Simulation summary

Ca₃P₄Zn₂ (No. 12) by PET-MAD-S 1.6 (machine-learned potential) → average volume per atom 20 A^3/atom
BaSr3S4 (P4/mmm), at 2 GPa by HSE06 → average volume per atom 28 A^3/atom
BaCuSn (No. 187), constrained to the BaAuSn lattice by WC (remark: without LO-TO splitting) → top zone-centre optical mode 124 cm-1
AgInMgSe₃ (No. 8) by evGW0@r2SCAN → computed band gap Eg 1.2 eV
ordered Hg₀.₄Zn₀.₆Se₀.₈Te₀.₂ (No. 160) by BEEF-vdW (remark: without LO-TO splitting) → top zone-centre optical mode 209 cm-1
BaO₆PPd (No. 149) by SevenNet-0 (machine-learned potential) → softest optical mode frequency at q = 0 (negative if unstable) 94.05 cm-1
Ca2InGaN2 (P4mm), at 9 GPa by HSE06 → softest optical mode frequency at q = 0 (negative if unstable) 120.1 cm-1
AlF₆Ir (No. 148) by LDA → electron band mass 4.20 m₀
AlAs₄GaIn₄P₂ (No. 8) by SevenNet-l3i5+D3(BJ) (machine-learned potential) → formation enthalpy -0.2 eV atom⁻¹
Al₂GaN₃ (No. 119), uniaxial strain ε = +0.8% along [100] by B3LYP → computed band gap Eg 5.0 eV; vs experimental value: Al2GaN3 (alloy, P63mc): band gap 4.87 eV (film, optical transmittance and reflectance)
ordered Sc₀.₅In₀.₅N (No. 160), uniaxial strain ε = +1.5% along [0001] by PBEsol on HSE06 bands with spin–orbit coupling → directionally averaged electron mobility at room temperature 892.0 cm² V⁻¹ s⁻¹, electron mobility along the stress direction at room temperature 702.6 cm² V⁻¹ s⁻¹, average electron mobility perpendicular to the stress at room temperature 986.7 cm² V⁻¹ s⁻¹, μp at room temperature (isotropic average) 27.34 cm² V⁻¹ s⁻¹, μp (∥ stress, 300 K) 4.622 cm² V⁻¹ s⁻¹, μp (⊥ stress, avg., 300 K) 38.70 cm² V⁻¹ s⁻¹
palmierite-type Ba₃Nb₂O₈ (No. 166), -3% biaxial strain in (101̄0), no Poisson relaxation by r2SCAN (remark: without LO-TO splitting) → top zone-centre optical mode 894 cm-1
Ag₂CoCu (No. 123) by PBEsol+DMFT → computed band gap Eg 0.0 eV
CaGeMg (No. 194) by SevenNet-0 (machine-learned potential) → softest optical mode frequency at q = 0 (negative if unstable) -75.33 cm-1
Au2SiSe3 (Cmc21) by r2SCAN (remark: without LO-TO splitting) → top zone-centre optical mode 433 cm-1
HfZr5Rh4Cu2 (I4mm) by LDA (remark: doubtful: it includes the strain energy of another functional's geometry) → formation enthalpy -0.5 eV atom⁻¹
MgSiO3 post-perovskite (Cmcm) by PBEsol → average κL at room temperature 16.43 W/m·K, mean phonon thermal conductivity κph at room temperature, excluding phonon-isotope scattering 16.72 W/m·K; vs experimental value: MgSiO3 (enstatite, Pbca): thermal conductivity 4.34 W/(m K) (293 K)
rhombohedral BiFeO₃, ε_biax = -2% in the (0001) plane by HSE06 → computed band gap Eg 3.6 eV
Ga₂Ni₃W (No. 123) by r2SCAN → D(E) averaged from about 0.2 eV below to about 0.2 eV above EF 0.591 states/eV per atom, intraband plasma frequency ωp (isotropic average) 5.694 eV, in-plane Drude plasma frequency 6.102 eV, intraband plasma frequency ωp (E ∥ c) 4.776 eV, (ρλ)_avg over directions 8.377 10⁻¹⁶ Ω m², in-plane ρ0 × λ (⊥ c) 7.072 10⁻¹⁶ Ω m²
Al₂PoS₄ (No. 87) by r2SCAN+D3(BJ) (remark: doubtful) → electron band mass 0.98 m₀
Au₂MoTa (No. 65) by PBEsol → D(E) averaged from about 0.2 eV below to about 0.2 eV above EF 0.855 states/eV per atom, ⟨vF⟩ 4.238 10⁵ m/s, Hill shear modulus 79.10 GPa, E_VRH 212.8 GPa, νH 0.345, polycrystalline P-wave velocity 4.436 km s⁻¹
chalcopyrite AlCuSe₂ (No. 122), ε_biax = +1% in the (100) plane by PBEsol (remark: doubtful) → ε∞ (isotropic average) 8.414, orientationally averaged refractive index in the long-wavelength limit 2.901; vs experimental value: unstrained AlCuSe2 (chalcopyrite, I-42d): electronic permittivity 6.3 (from refractive index squared), refractive index 2.6
CuZrP2 (P4/nmm) by LDA → computed band gap Eg 0.0 eV
ScTiAg8 (P4/m) by PBEsol → D(E) averaged from about 0.2 eV below to about 0.2 eV above EF 0.287 states/eV per atom, Hill shear modulus 47.98 GPa, E_VRH 127.2 GPa, C11 165.4 GPa, C12 89.90 GPa, C13 108.3 GPa
ε-InSe, [0001] axis strained by +2.4%, remaining dimensions unchanged by HSE06+D3 → computed minimum direct energy gap 1.365 eV; vs experimental value: unstrained InSe (P-6m2): band gap 1.31 eV (4 K, near-band-edge photoluminescence peak)
MgMo₂O₄ (No. 227) by MS-PBEl → average volume per atom 11 A^3/atom
BGaTa₂ (No. 160) by r2SCAN → crystal density 12.36 g/cm^3, mean distance to the closest neighbouring atom 2.369 angstrom, cell parameter a 3.164 angstrom, cell length c 20.57 angstrom, average of the 6 shortest interatomic distances from the B site 2.220 angstrom
AlBiO₂ (No. 12) by HISS → D(E) averaged from about 0.4 eV below to about 0.4 eV above EF 0.106 states/eV per atom
BaRhZn₂ (No. 166) by r2SCAN → ρ0λ along c 53.77 10⁻¹⁶ Ω m²
CuLaS₃Sn (No. 11), constrained to the YCuSnS₃ lattice by PBEsol → mean distance to the closest neighbouring atom 2.474 angstrom, average of the 6 shortest interatomic distances from the La site 2.788 angstrom
OSc₆Zn₂ (No. 225) by r2SCAN (remark: without LO-TO splitting) → top zone-centre optical mode 437 cm-1
Ge₂Ti (No. 180) by HSE06 (remark: without LO-TO splitting) → top zone-centre optical mode 281 cm-1